Cr1 Fe3 K1 O7 [No. 143] by r²SCAN -> formation energy -1.84 eV per atom
Cs1 Cu2 F5 [No. 15] by r²SCAN -> volume 15.5 Å³ per atom [experimental value: Cs1 Cu2 F5 (P21/c): volume = 15.53 Å³/atom (293 K, diffraction)]
Cs1 Fe1 O4 V1 [No. 82] by r²SCAN -> density 3.54 g/cm³, energy above competing phases 32 meV/atom, cohesive energy 5.27 eV/atom, states at Fermi level 0.45 per eV per atom
Fe1 K1 Mn2 S4 [No. 13] by r²SCAN (remark: the magnetic order is undecided) -> net magnetic moment 0.00 μB per atom